Formula	Space group	System	Functional	Remark	Result	expt.
wadsleyite (magnesium orthosilicate)	-	-1% [001] uniaxial strain	PBEsol	-	cell parameter a 5.726 Å; cell parameter along the b axis 11.49 Å; c lattice constant 8.179 Å; ρ 3.474 g/cm³; mean nearest-neighbour distance 1.786 Å; shortest Mg–neighbor distance in the first coordination shell 2.020 Å	Mg2SiO4 (Imma): a = 5.698, b = 11.438, c = 8.257 Å (diffraction, on the paper's own axes); unstrained Mg2SiO4 (wadsleyite, Imma): density = 3.47 g/cm³ (up to 3 wt% possible)
ScInN2	I41/amd	-	PBEsol	-	cell parameter a 4.581 Å; c lattice constant 9.074 Å; ρ 6.550 g/cm³; mean nearest-neighbour distance 2.227 Å; shortest N–neighbor distance in the first coordination shell 2.206 Å; largest N–ligand distance in the first coordination shell 2.331 Å	-
YNbO4	P-4m2	-	r2SCAN	-	cell parameter a 3.571 Å; c lattice constant 5.395 Å; ρ 5.934 g/cm³; mean nearest-neighbour distance 2.093 Å	YNbO4 (C2/c): density = 5.52 g/cm³
Hf2N3Nb	I4/mmm, tetragonal	+1.2% [001] uniaxial strain	r2SCAN	-	cell parameter a 3.159 Å; c lattice constant 13.69 Å; ρ 11.96 g/cm³; mean nearest-neighbour distance 2.200 Å; shortest N–neighbor distance in the first coordination shell 2.161 Å; largest N–ligand distance in the first coordination shell 2.352 Å	-
Be4O7Te	F-43m, cubic	biaxial ε∥ = -1.5%, (111) plane	PBEsol	-	cell parameter a 7.549 Å; ρ 4.257 g/cm³; mean nearest-neighbour distance 1.640 Å; shortest Te–neighbor distance in the first coordination shell 1.920 Å; largest Te–ligand distance in the first coordination shell 1.921 Å; strain perpendicular to the (111) plane 0.789 %	unstrained Be4O7Te (cubic, F-43m): a = 7.577 Å (neutron powder diffraction), density = 4.2 g/cm³ (powder, measured density)
C3Hf3NTi	R3m, rhombohedral	biaxial ε∥ = -0.5%, (0001) plane	PBEsol	-	cell parameter a 3.180 Å; c lattice constant 31.25 Å; ρ 11.53 g/cm³; mean nearest-neighbour distance 2.228 Å; shortest N–neighbor distance in the first coordination shell 2.231 Å; largest N–ligand distance in the first coordination shell 2.253 Å	-
AuBiNa4S4	C2/m, monoclinic	-1.2% [010] uniaxial strain	PBEsol	-	cell parameter a 13.94 Å; cell parameter along the b axis 3.822 Å; c lattice constant 11.19 Å; ρ 4.355 g/cm³; mean nearest-neighbour distance 2.658 Å; shortest Bi–neighbor distance in the first coordination shell 2.753 Å	-
zirconium dioxide (ZrO2)	P4_2/nmc, tetragonal	under 8 GPa pressure	PBEsol	doubtful	cell parameter a 3.540 Å; c lattice constant 5.074 Å; mean nearest-neighbour distance 2.066 Å; Zr-site bond length averaged over the 8 nearest neighbours 2.184 Å	ZrO2 (tetragonal, P42/nmc) at ambient pressure: a = 5.11 Å (face-centred fluorite-type cell)
Sn2SeTe	R-3m	+1.5% uniaxial strain along [1-100]	PBE	-	cell parameter a 4.456 Å; c lattice constant 42.83 Å; ρ 6.063 g/cm³; mean nearest-neighbour distance 3.099 Å; shortest Sn–neighbor distance in the first coordination shell 3.046 Å; largest Sn–ligand distance in the first coordination shell 3.193 Å	-
SiO2	C2/c	+1.6% uniaxial strain along [001]	PBEsol	-	cell parameter a 8.829 Å; cell parameter along the b axis 4.985 Å; c lattice constant 9.025 Å; ρ 2.164 g/cm³; mean nearest-neighbour distance 1.616 Å; shortest Si–neighbor distance in the first coordination shell 1.611 Å	unstrained SiO2 (phase not stated): density = 2.65 g/cm³ (crystalline)
ordered In0.5Al0.5Sb	P-4m2, tetragonal	-	PBEsol	-	cell parameter a 4.481 Å; c lattice constant 6.322 Å; ρ 5.040 g/cm³; mean nearest-neighbour distance 2.713 Å; shortest Al–neighbor distance in the first coordination shell 2.683 Å; largest Al–ligand distance in the first coordination shell 2.683 Å	-
alpha-aluminum oxide	-	-	PBE	-	cell parameter a 4.809 Å; c lattice constant 13.12 Å; ρ 3.865 g/cm³; mean nearest-neighbour distance 1.874 Å	a = 4.758, c = 12.991 Å (α), density = 3.98 g/cm³ (ceramic, sintered)
zinc metatitanate (ZnTiO3)	Pna2_1, orthorhombic	-	PBE	-	cell parameter a 5.347 Å; cell parameter along the b axis 5.088 Å; c lattice constant 7.673 Å; ρ 5.131 g/cm³; mean nearest-neighbour distance 1.895 Å	ZnTiO3 (R-3): density = 5.16 g/cm³
Mn2AuZn	P4/mmm	-1.5% uniaxial strain along [001]	PBE	-	cell parameter a 3.252 Å; c lattice constant 5.725 Å; ρ 10.21 g/cm³; mean nearest-neighbour distance 2.692 Å; shortest Mn–neighbor distance in the first coordination shell 2.675 Å; largest Mn–ligand distance in the first coordination shell 3.252 Å	-
C3GeSi3Sn	P3m1, trigonal	under 2 GPa pressure	rev-vdW-DF2	-	cell parameter a 3.201 Å; c lattice constant 25.22 Å; ρ 4.625 g/cm³; mean nearest-neighbour distance 1.994 Å; shortest Sn–neighbor distance in the first coordination shell 2.046 Å; largest Sn–ligand distance in the first coordination shell 2.258 Å	-
Co6Ge6Ti	P6/mmm, hexagonal	biaxial ε∥ = -3%, (0001) plane	PBEsol	-	cell parameter a 4.812 Å; c lattice constant 7.776 Å; ρ 8.915 g/cm³; mean nearest-neighbour distance 2.417 Å; shortest Co–neighbor distance in the first coordination shell 2.379 Å; largest Co–ligand distance in the first coordination shell 2.496 Å	-
A15 niobium-germanium	Pm-3n, cubic	-	r2SCAN	-	cell parameter a 5.145 Å; ρ 8.569 g/cm³; mean nearest-neighbour distance 2.648 Å	a = 5.167 Å (Cr3Si type, Ge-rich limit of homogeneity range), density = 8.47 g/cm³ (β-W type, X-ray density)
Pt6Si2Ti	P-6, hexagonal	biaxial ε∥ = -3%, (0001) plane	r2SCAN	-	cell parameter a 6.478 Å; c lattice constant 3.677 Å; ρ 15.84 g/cm³; mean nearest-neighbour distance 2.432 Å; shortest Ti–neighbor distance in the first coordination shell 2.450 Å; largest Ti–ligand distance in the first coordination shell 2.715 Å	-
SrBiS2F	P4/nmm	-	PBE+D3(BJ)	-	cell parameter a 4.025 Å; c lattice constant 13.93 Å; ρ 5.589 g/cm³; mean nearest-neighbour distance 2.564 Å	a = 4.08, c = 13.754 Å (tetragonal layered, single crystal, 293 K, single-crystal XRD)
C2HfSi	P6_3mc, hexagonal	-	PBEsol	-	cell parameter a 3.342 Å; c lattice constant 10.73 Å; ρ 7.379 g/cm³; mean nearest-neighbour distance 1.945 Å; shortest Hf–neighbor distance in the first coordination shell 2.075 Å; largest Hf–ligand distance in the first coordination shell 2.226 Å	-
MoNiSi	F-43m, cubic	-	PBE	-	cell parameter a 5.603 Å; ρ 6.901 g/cm³; mean nearest-neighbour distance 2.426 Å	-
ordered Hf0.5Ti0.5O2	P2_1, monoclinic	biaxial ε∥ = +0.8%, (001) plane	PBEsol	-	cell parameter a 4.985 Å; cell parameter along the b axis 5.074 Å; c lattice constant 5.087 Å; ρ 7.609 g/cm³; mean nearest-neighbour distance 1.989 Å; shortest Hf–neighbor distance in the first coordination shell 2.041 Å	unstrained Hf0.5Ti0.5O2 (Pbcn): density = 7.21 g/cm³
CsLuC2O6	C2/c	+1% uniaxial strain along [100]	r2SCAN	-	cell parameter a 9.095 Å; cell parameter along the b axis 9.699 Å; c lattice constant 7.573 Å; ρ 4.650 g/cm³; mean nearest-neighbour distance 1.549 Å; shortest O–neighbor distance in the first coordination shell 1.286 Å	-
PdAu2In3	R3m	at 4 GPa	r2SCAN	-	cell parameter a 4.484 Å; c lattice constant 21.97 Å; ρ 11.00 g/cm³; mean nearest-neighbour distance 2.698 Å; shortest In–neighbor distance in the first coordination shell 2.664 Å; largest In–ligand distance in the first coordination shell 3.326 Å	-